Calculated properties

[r2SCAN] V2W (C2/m): Debye temperature derived from elastic moduli = 303.6 K
[r2SCAN] PbCdSnS3 (P3m1): calculated electronic band gap = 0.65 eV
[AM05] Hf2CrN3 (Immm), +1.5% biaxial strain in the (001) plane, other dimensions held: density of states within about 0.2 eV of the Fermi energy = 0.320 states/eV per atom, spin polarization near the Fermi level = -16.85 %, maximum local spin moment = 2.491 Bohr magnetons
[r²SCAN+D3(BJ)] triclinic SiGe₃N₄O₂ (P1, no. 1) (remark: doubtful: it includes the strain energy of another functional's geometry): formation enthalpy = -0.98 eV atom⁻¹
[r2SCAN] monoclinic RbBe₂F₅ (C2, no. 5), sheared by +1.5% between the [010] and [100] axes: ⟨d_NN⟩ = 1.682 Å, shortest bond length from F to its first coordination sphere = 1.488 Å, longest center-to-vertex distance in the F coordination polyhedron = 1.578 Å
[r²SCAN-L] Mg3PtAl3Ge2 (P-62m): atomic volume = 17.4 A^3/atom
[PBEsol] rhombohedral MgCdCa₂O₄ (R3m, no. 160): average electron effective mass = 0.34 mₑ
[r2SCAN] ZnHOF (R3m), started as Cm (remark: doubtful: two programs disagree under PBEsol): n_e − n_o = -0.066
[MACE-MPA-0 (machine-learned potential)] orthorhombic Ba₂CdO₃ (Immm, no. 71): atomic volume = 19.7 A^3/atom
[MACE-MPA-0 (machine-learned potential)] TaRhPtMn (I-4m2): Debye temperature derived from elastic moduli = 334.5 K
[PBEsol] monoclinic AuZrPO₅ (C2/c, no. 15): calculated electronic band gap = 2.44 eV
[MACE-MPA-0 (machine-learned potential)] ZrS2 (Fd-3m) (remark: without LO-TO splitting): highest-frequency Γ mode without LO–TO splitting = 311 cm^-1 [experimental value: ZrS2 (1T trigonal, P-3m1): highest zone-centre phonon = 334 cm⁻¹ (300 K, micro-Raman spectroscopy)]
[LAK] Ir2Ni2GeSi (P4mm): density of states within about 0.2 eV of the Fermi energy = 0.867 states/eV per atom
[WC] tetragonal In₂S₂Te (I4₁md, no. 109): atomic volume = 31.3 A^3/atom
[PBEsol+SOC] orthorhombic V₂Pt (Fmmm, no. 69), lattice parameters set to V₂Ni values: density of states within about 0.2 eV of the Fermi energy = 0.901 states/eV per atom
[BEEF-vdW] tetragonal La₂NiAg (P4/mmm, no. 123): formation enthalpy = -0.29 eV atom⁻¹
[r2SCAN] orthorhombic CsNa₂Bi (Pmmn, no. 59): atomic volume = 41.2 A^3/atom
[MACE-MPA-0 (machine-learned potential)] tetragonal TiRu₂Ni (P4/mmm, no. 123): atomic volume = 13.4 A^3/atom
[WC] InP, sheared by +2.4% between the [110] and [001] axes: strain energy E_s = 1.963 meV atom⁻¹, shear stress = 1.030 GPa
[MACE-MPA-0 (machine-learned potential)] tetragonal Co₄Ni₂AlIn₅ (I4/mmm, no. 139): lowest zone-centre optic mode frequency (negative when imaginary) = 83.59 cm^-1
[LDA] tetragonal Ti₃RuRh₂ (P4/mmm, no. 123): calculated electronic band gap = 0.00 eV
[r2SCAN] monoclinic Y₄Te₃S₄ (C2/m, no. 12) (remark: doubtful): m_h* (harmonic average over directions) = 0.616 mₑ
[r2SCAN] trigonal AlB₂N₃ (P3m1, no. 156), at 2.5 GPa (remark: without LO-TO splitting): highest-frequency Γ mode without LO–TO splitting = 1184 cm^-1
[r2SCAN] rhombohedral TiNbC₂ (R3̄m, no. 166): (ρλ)_ab = 9.856 10⁻¹⁶ Ω m², c-axis resistivity scaling figure of merit (ρ_0λ) = 9.635 10⁻¹⁶ Ω m²
[LDA] hexagonal Nb₄ZnAlC₂ (P6̄m2, no. 187): atomic volume = 14.2 A^3/atom
[PBEsol+U] rhombohedral SrZnO₂ (R3̄m, no. 166), (101̄0) biaxial strain, ε = +2%: lowest zone-centre optic mode frequency (negative when imaginary) = 111.0 cm^-1, mean electronic dielectric constant ε_∞ = 3.368, direction-averaged n(0) = 1.835
[r2SCAN] rhombohedral Sr₃Sc₄O₉ (R3, no. 146): lowest zone-centre optic mode frequency (negative when imaginary) = 43.47 cm^-1, mean electronic dielectric constant ε_∞ = 4.009, direction-averaged n(0) = 2.002, n_e − n_o = 0.045
[WC] tetragonal ordered Sn₀.₅Ge₀.₅As (I4̄2d, no. 122) (remark: doubtful: the cell is unstable against strain in DFT): c11 = 103.1 GPa, c12 = 62.45 GPa, c13 = 35.01 GPa, c33 = 29.26 GPa, c44 = 11.56 GPa
[HSE06] cubic Ba₂IrNiO₆ (Fm3̄m, no. 225), +3% equibiaxial strain in (001), other strain components zero (remark: doubtful: two programs disagree under PBEsol): magnetization M = 0.50 μ_B/atom
[MACE-MPA-0 (machine-learned potential)] tetragonal Ca₂CuO₄ (I4/mmm, no. 139): c44 = 58.66 GPa, ν_H = 0.289, longitudinal acoustic velocity (polycrystalline average) = 6.955 km/s, S-wave velocity of the polycrystalline material = 3.790 km/s, Debye temperature derived from elastic moduli = 546.9 K
[OFR2] monoclinic Ta₂V₂AlSn (C2/m, no. 12): density of states within about 0.4 eV of the Fermi energy = 0.784 states/eV per atom
[LDA] cubic LiTiRhPb (F4̄3m, no. 216): incompressibility = 141 GPa